Computed values

According to GW (G0W0@PBE), ordered MoSe$_{1.75}$Te$_{0.25}$ (Pm) has a theoretical minimum direct energy gap of 1.176 eV.
At the DFT-r2SCAN level, Ga$_5$C$_3$N (P6$_3$mc) (constrained to the Al$_5$C$_3$N lattice) shows a theoretical E$_{gap}$ of 0.8 eV.
According to DFT-r2SCAN, ordered Sn$_{0.5}$Si$_{0.5}$C (P3m1) has a density of states within about 0.4 eV of the Fermi energy of 0.151 states/eV per atom.
At the SevenNet-l3i5 (machine-learned potential) level, ordered Sn$_{0.25}$Si$_{0.75}$O$_2$ (C2) shows a G$_{VRH}$ of 23.38 GPa and a Hill-averaged Young's modulus of 41.50 GPa.
According to DFT-PBEsol, rocksalt germanium(II) telluride has a bulk modulus K of 57 GPa. In the lab, GeTe (rhombohedral, R3m) shows a bulk modulus of 38.7 GPa (ceramic, 300 K, derived from ultrasonic sound velocities).
At the DFT-PBE level, ordered Mg$_{0.5}$Zn$_{0.5}$O (Cmmm) shows a G$_{VRH}$ of 35.88 GPa, a Hill-averaged Young's modulus of 97.37 GPa, a Poisson's ratio from the Hill-averaged bulk and shear moduli of 0.357, a polycrystalline P-wave velocity of 6.400 km/s and a polycrystalline shear wave velocity of 3.018 km/s.
At the DFT-PBE level, LuY$_2$LaO$_6$ (P3m1) (uniaxial [0001] strain of +3%) shows a cell length a of 3.691 Å, a c-axis lattice parameter of 12.21 Å, a density of 6.774 g/cm^3, a mean nearest-neighbor separation of 2.302 Å, a min. La–1NN distance of 2.283 Å and a longest center-to-vertex distance in the La coordination polyhedron of 2.675 Å.
At the DFT-PBEsol level, Zr$_5$C$_2$N$_3$ (C2/m) shows an average volume per atom of 12 A^3/atom.
At the DFT-PBEsol level, CuZr (Pm-3m) (+1% uniaxial strain along [110]) shows a density of states within about 0.2 eV of the Fermi energy of 1.343 states/eV per atom, a Fermi-surface average of v$_F$ of 3.058 10⁵ m/s, an E$_{strain}$ of 0.176 meV/atom and a stress along the uniaxial loading direction (positive for tension) of 0.621 GPa.
According to DFT-PBEsol, ordered Sn$_{0.75}$Si$_{0.25}$O$_2$ (Pmm2) has a harmonic average of the effective mass of holes over crystal directions of 1.652 mₑ and an energy relative to the Immm ordering of 20.06 meV/atom.
According to DFT-PBEsol, NbW2CN2 (C2) (+2.25% shear strain between [100] and [010]) has a mean nearest-neighbor separation of 2.167 Å, a min. C–1NN distance of 2.162 Å and a longest center-to-vertex distance in the C coordination polyhedron of 2.210 Å.
At the DFT (LDA) level, Pb$_4$S$_2$SeTe (Pmm2) (remark: doubtful: it includes the strain energy of another functional's geometry) shows a formation enthalpy of -0.4 eV atom⁻¹.
According to DFT-r2SCAN, Zr$_2$GeSiO$_8$ (C2/m) has a mean distance d$_{avg}$ of the 6 nearest atoms from the Zr site of 2.080 Å.
At the DFT-PBEsol level, an isolated sheet of Sn$_2$Zr$_2$SSe$_7$ shows a density of states within about 0.2 eV of the Fermi energy of 0.193 states/eV per atom.
At the MACE-MPA-0 (machine-learned potential) level, SnSi$_4$C (P3m1) (+1.6% biaxial strain parallel to (0001)) (remark: doubtful: it relaxed to a cell whose proportions differ from the given one's by over 8%) shows an average volume per atom of 19 A^3/atom.
At the DFT-r2SCAN level, CsCl-type HgLa shows an average volume per atom of 30 A^3/atom. In the lab, it shows a volume of 28.25 Å³/atom (diffraction).
At the DFT-PBE level, Ag$_2$Sr (Imma) (+2% biaxial strain parallel to (001)) shows a longest center-to-vertex distance in the Sr coordination polyhedron of 4.240 Å and an out-of-plane strain ε$_⊥$ for the (001) orientation of -1.814 %.
According to PBE+U, Fe2SO4 (P21/c) has a total magnetic moment per atom of 0.0 μB/atom.
At the MACE-MPA-0 (machine-learned potential) level, Nb$_2$SrBaO$_6$ (P4/mmm) shows a C44 of 53.97 GPa, a Poisson's ratio from the Hill-averaged bulk and shear moduli of 0.308, a polycrystalline P-wave velocity of 6.537 km/s, a polycrystalline shear wave velocity of 3.446 km/s and an elastic-constant Debye temperature T$_D$ of 476.8 K.
According to HSE06@PBE, AlGaInAs$_3$ (Imm2) has a theoretical minimum direct energy gap of 0.954 eV.
According to PET-OMat-S (machine-learned potential), Nb$_6$CP$_5$ (P2/m) has a bulk modulus K of 169 GPa.
According to PBE0@PBE, an isolated sheet of moly disulfide has an IP of 6.4 eV.
At the DFT-PBEsol level, HfIr2NiSi4 (Pm) (-1.6% biaxial strain in the (010) plane) shows a theoretical E$_{gap}$ of 0.0 eV.
According to DFT-PBEsol, AlZnTi$_6$C$_2$ (P4/mmm) (remark: without LO-TO splitting) has a maximum zone-center phonon frequency (no LO-TO splitting) of 720 cm-1.
According to PBE+U, MnGdSb$_3$ (Pbcm) has a theoretical gap between occupied and unoccupied bands at the sampled k-points (may overestimate the band gap, reported as 0 below 0.1 eV) of 0.00 eV.
At the SevenNet-0 (machine-learned potential) level, CuCoSbP (P3m1) (-1% biaxial strain parallel to (11$\bar{2}$0)) shows an average volume per atom of 16 A^3/atom.
At the SevenNet-0 (machine-learned potential) level, Mo$_3$Ta$_3$N$_4$ (P4mm) (uniaxial [110] strain of +0.5%) shows an E$_{strain}$ of 0.327 meV/atom and a stress along the uniaxial loading direction (positive for tension) of 1.765 GPa.
At the PET-MAD-S 1.6+D3(BJ) (machine-learned potential) level, Ga4TeSeS2 (P3m1) (-1% biaxial strain in the (0001) plane) (remark: without LO-TO splitting) shows a maximum zone-center phonon frequency (no LO-TO splitting) of 342 cm-1.
At the DFT-PBEsol level, HfTi$_2$CN$_2$ (Imm2) (uniaxial [100] strain of -1%) shows a longest center-to-vertex distance in the Hf coordination polyhedron of 2.215 Å and an average strain perpendicular to the loading direction of 0.221 %.
At the DFT-r2SCAN level, SnCoAu$_2$ (Fm$\bar{3}$m) shows an average volume per atom of 18 A^3/atom.
According to DFT-PBEsol, Sn$_2$Ni$_3$Sb$_2$ (Cm) (-1.5% biaxial strain parallel to (001)) has an average volume per atom of 17 A^3/atom.
At the MACE-MPA-0 (machine-learned potential) level, ordered WGe$_{0.5}$Si$_{1.5}$ (Cm) (remark: without LO-TO splitting) shows a maximum zone-center phonon frequency (no LO-TO splitting) of 381 cm-1.